DFT results

magnesium arsenide (Pn-3m) by PBEsol -> volume 23.4 Å³ per atom [experimental value: volume 22.70 Å³/atom (diffraction)]
body-centered cubic tantalum metal by EAM (force field) -> volume 18.0 Å³ per atom [experimental value: volume 18.06 Å³/atom (diffraction)]
WMoO6 (P4cc), -0.5% biaxial strain in the (001) plane by SevenNet-0 (machine-learned potential) -> volume 14.2 Å³ per atom
1T-platinum diselenide (P-3m1), at 2 GPa by PBE+D3(BJ) -> volume 19.2 Å³ per atom [experimental value: PtSe2 (P-3m1) at ambient pressure: volume 20.18 Å³/atom (diffraction)]
Pb3GeSn2 (Imm2), +1.5% biaxial strain in the (010) plane by MACE-MPA-0 (machine-learned potential) -> volume 37.1 Å³ per atom
In2Fe2CSe (P4mm), -1.6% biaxial strain in the (001) plane by PET-OMat-S (machine-learned potential) -> volume 18.2 Å³ per atom
ordered Cd0.5Hg0.5S (R3m), -1.2% biaxial strain in the (0001) plane by PBE -> volume 26.2 Å³ per atom
Li5AgO2S (P4/mmm) by optB88-vdW -> volume 13.6 Å³ per atom
rock salt scandium mononitride (Fm-3m), -3.6% uniaxial strain along [110] by PET-OMat-S (machine-learned potential) -> volume 11.3 Å³ per atom [experimental value: unstrained ScN (Fm-3m): volume 11.39 Å³/atom (diffraction)]
Hf2ZrGeO8 (Pmm2) by PBEsol -> volume 10.8 Å³ per atom
Cd2SbBr (P3m1), at 8 GPa by LDA -> volume 23.6 Å³ per atom
zinc blende gallium(III) arsenide by PW91 -> volume 23.9 Å³ per atom [experimental value: volume 22.59 Å³/atom (diffraction)]
Sn3PO4F3 (R3), -0.5% biaxial strain in the (0001) plane by LDA -> volume 15.8 Å³ per atom [experimental value: unstrained Sn3PO4F3 (R3): volume 17.34 Å³/atom (diffraction)]
LiTi3O4 (Cmmm) by r2SCAN -> volume 9.1 Å³ per atom
Ti2WN3 (Immm) by AM05 -> volume 9.5 Å³ per atom
Ni2PI (Pmn21) by SevenNet-l3i5 (machine-learned potential) -> volume 18.2 Å³ per atom
nickel monosilicide (Pmmn) by PBEsol -> volume 11.3 Å³ per atom [experimental value: NiSi (Pnma): volume 12.15 Å³/atom (diffraction)]
rock-salt ZrC (Fm-3m) by r2SCAN -> volume 13.1 Å³ per atom [experimental value: volume 12.98 Å³/atom (298 K, diffraction)]
ordered Sn0.125Ge0.875 (R3m), -1.5% biaxial strain in the (0001) plane by PBEsol -> volume 23.7 Å³ per atom
CoPt2Fe (R-3m) by PBEsol (remark: doubtful) -> volume 13.3 Å³ per atom
CaF2-type platinum dialuminide by PBEsol -> volume 17.0 Å³ per atom [experimental value: volume 17.20 Å³/atom (diffraction)]
Cd6S5Te (P3m1) by SevenNet-l3i5 (machine-learned potential) -> volume 27.7 Å³ per atom
AgNi2Al (F-43m) by CHGNet 0.3.0 (machine-learned potential) -> volume 13.1 Å³ per atom
ordered CuAlSe1.5Te0.5 (C2) by PBE -> volume 23.7 Å³ per atom
Au2Bi2SnSb (Pmm2) by MACE-MPA-0 (machine-learned potential) (remark: doubtful: it relaxed to a cell whose proportions differ from the given one's by over 8%) -> volume 28.0 Å³ per atom
Sr2HfFeO6 (Fm-3m), spins ferromagnetic by PBE -> volume 12.4 Å³ per atom
MgHgSeTe (R3m), -3% uniaxial strain along [1-100] by PBEsol -> volume 30.2 Å³ per atom
TaPI (P-6m2), P-6m2 order with 5% unlike pairs by r2SCAN+D3(BJ) -> volume 23.4 Å³ per atom
ordered TiTa0.5Nb0.5N2 (R3m), +1.6% biaxial strain in the (0001) plane by r2SCAN -> volume 10.3 Å³ per atom
HfCoSi4 (Amm2) by MACE-MPA-0 (machine-learned potential) -> volume 14.1 Å³ per atom
InCuH2O2 (C2), at 12 GPa by PET-OMat-S (machine-learned potential) -> volume 9.7 Å³ per atom
rhombohedral antimony (R-3m) by PBEsol -> volume 29.6 Å³ per atom [experimental value: volume 29.96 Å³/atom (4 K, diffraction)]